First-principles data

Compound, Symmetry, System, Theory, Remark, Result, observed
MnIn2TiO6, No. 187, -, revPBE, "doubtful: the average over energy may be far from the value at the Fermi level itself, and can even change the other way", mean density of states in a window of roughly ±0.2 eV centred on EF 0.349 states/eV per atom; spin polarization ratio near the Fermi energy 31.06 %, -
Ti4NiCu3Al4, No. 6, +0.75% biaxial strain parallel to (001), PET-OMat-S (machine-learned potential), -, "strain-induced change in total energy 1.252 meV per atom; average in-plane normal stress (+ tensile, − compressive) 1.793 GPa", -
ZnTe, -, -, PBEsol, doubtful, static k value 11.4, "static permittivity 9.7 (zincblende, 300 K)"
marcasite-type RuP2, Pnnm, -, PBEsol, -, "isotropic shear modulus μ (Hill approximation) 147.7 GPa; aggregate Young's modulus Y (VRH) 358.4 GPa; VRH Poisson's ratio 0.213; polycrystalline longitudinal sound velocity 8.010 km s⁻¹; speed of sound (shear waves, polycrystal) 4.835 km s⁻¹", -
Na2Si2O5, No. 123, -, PBE, -, calculated energy gap 1.09 eV, -
MnNbO4, No. 65, -, LDA, not the ground state; doubtful: it includes the strain energy of another functional's geometry, enthalpy of formation -2.38 eV/atom, -
O1-NiO2, -, -, PET-OMat-S+D3(BJ) (machine-learned potential), -, incompressibility 72 GPa, -
Mn6ZnGeC2, P4/mmm, -, PBEsol, -, mean density of states in a window of roughly ±0.2 eV centred on EF 0.761 states/eV per atom; spin polarization ratio near the Fermi energy -43.43 %; maximum spin magnetic moment on a single atom 2.185 Bohr magnetons, -
In3AsSb2, No. 156, +0.5% biaxial strain parallel to (0001), SevenNet-0 (machine-learned potential), -, volume per atom 34.4 Å3/atom, -
Ba2ZrTiO6, No. 123, +0.75% biaxial strain parallel to (001), rigid-ion Morse (force field), -, "strain-induced change in total energy 1.579 meV per atom; average in-plane normal stress (+ tensile, − compressive) 2.412 GPa", -
MgCd3Zn2O6, No. 8, -, SevenNet-l3i5 (machine-learned potential), -, incompressibility 105 GPa, -
ThReB4, No. 65, +2% biaxial strain parallel to (001), TPSS, -, mean density of states in a window of roughly ±0.4 eV centred on EF 0.284 states/eV per atom, -
NbW2Mo3, C2/m, -1.6% biaxial strain in the (001) plane, LDA, -, maximum first-shell Mo–neighbour separation r_max 2.736 Å; strain perpendicular to the (001) plane 1.301 %, -
ZrGeSiO6, No. 3, -, SevenNet-0 (machine-learned potential), without LO-TO splitting, maximum zone-center phonon frequency (no LO-TO splitting) 1053 cm⁻¹, -
PtS2, No. 164, -1% biaxial strain parallel to (0001), PBE+D3(BJ), -, frequency of the lowest Γ-point optical mode (negative values denote imaginary frequencies) 298.1 cm⁻¹, -
ordered In0.5Ga0.5N, No. 156, +3% biaxial (11-20) strain at constant perpendicular cell length, PBE, -, calculated energy gap 0.00 eV, "In0.5Ga0.5N (alloy, wurtzite, P63mc): band gap 1.75 eV (film, 295 K, optical absorption)"
Sr2TiLaO6, Fm-3m, -, MACE-MPA-0 (machine-learned potential), -, enthalpy of formation -2.93 eV/atom, -
CuInPCl, I212121, "+2% biaxial strain in the (001) plane, other dimensions held", PBEsol, doubtful, "average in-plane normal stress (+ tensile, − compressive) 2.245 GPa", -
MgHgV3O8, No. 186, -, PBE+U, -, enthalpy of formation -2.23 eV/atom, -
Cs2PtI6, No. 225, -, PBE, -, volume per atom 41.7 Å3/atom, volume 38.59 Å³/atom (diffraction)
IrH3, No. 167, -, SevenNet-l3i5 (machine-learned potential), -, volume per atom 7.9 Å3/atom, -
InNi2Sb, P-6m2, -, PBE, -, mean density of states in a window of roughly ±0.2 eV centred on EF 0.571 states/eV per atom; average band velocity magnitude at EF 6.039 10⁵ m/s; unscreened plasma energy averaged over polarisation directions 6.097 eV; intraband plasma frequency ωp (E ∥ ab) 6.937 eV; c-axis Drude plasma frequency 3.908 eV; ρ0λ averaged over transport directions 9.433 10⁻¹⁶ Ω m², -
Sc3InGaN5, No. 8, -1.2% biaxial strain parallel to (001), PBEsol, -, length of lattice vector a 10.36 Å; cell parameter along the b axis 3.123 Å; cell parameter along the c axis 7.710 Å; crystallographic density Dx 5.879 g/cc; avg. NN distance rNN 2.172 Å; minimum first-shell distance around Sc 2.155 Å, -
Pb2CdI6, No. 156, -, LDA, -, incompressibility 18 GPa, -
CoCu2, No. 225, -, LDA, -, volume per atom 12.6 Å3/atom, -
PbTiO3, No. 140, -, WC, -, volume per atom 12.1 Å3/atom, PbTiO3 (P4mm): volume 12.63 Å³/atom (diffraction)
InGaSTe, No. 69, under an applied pressure of 4 GPa, r²SCAN, "doubtful: the k-mesh, or the interpolation on it, may be too coarse", volume per atom 24.3 Å3/atom, -
CsKGe2Br6, No. 6, -, r²SCAN, -, minimum first-shell distance around Ge 2.481 Å; maximum first-shell Ge–neighbour separation r_max 2.504 Å, -
LiCa4GaAs4, No. 8, "uniaxial ε_[001] = +2.4%, ε⊥ = 0", revPBE, -, calculated energy gap 0.31 eV, -
H2MnFeO4, No. 26, -, PBEsol, -, volume per atom 8.0 Å3/atom, -
BaCuF4, Cmc21, +1.5% biaxial strain in the (001) plane, PBE, -, "maximum spin magnetic moment on a single atom 0.723 Bohr magnetons; strain-induced change in total energy 1.062 meV per atom; average in-plane normal stress (+ tensile, − compressive) 0.934 GPa", -
ScIn3O6, No. 164, -, PBEsol, -, effective mass of electrons 0.24 m₀, -